compound & symmetry & system & lab value & functional & calculated energy band gap [eV] \\
\hline
Mo3NbC3Si & Immm, #71 & on the lattice of Ta3NbC3Si & - & DFT-LDA & 0.0 \\
lithium indium oxide & P-6m2, #187 & - & LiInO2 (tetragonal, I41/amd): band gap 4.0 eV (powder, UV-vis diffuse reflectance) & r²SCAN & 1.1 \\